Simulation summary

hybrid DFT (HSE06) gives monoclinic Sr2SnPbSi in No. 6 ((010) biaxial strain, ε = -1.2%) a calculated band gap of 0.00 eV. DFT (PBEsol) predicts that orthorhombic BeHF in No. 24 has a Γ-point frequency of the computational cell's topmost phonon branch of 2023 1/cm and a ΔE_mix vs. I-42d BeH2 and I-42d BeF2 of 59.08 meV atom⁻¹. In experiments on AgAlTe2 (I-42d), the volume is 29.31 Å³/atom (diffraction). LC-ωPBE predicts that AgAlTe2 in P3m1 has a cell volume per atom of 25.6 Å³ per atom. PBEsol+D3(BJ) predicts that monoclinic Ag2Al2STeSe2 in No. 5 ((001) biaxial strain, ε = -1%) has a calculated minimum vertical band gap of 1.213 eV.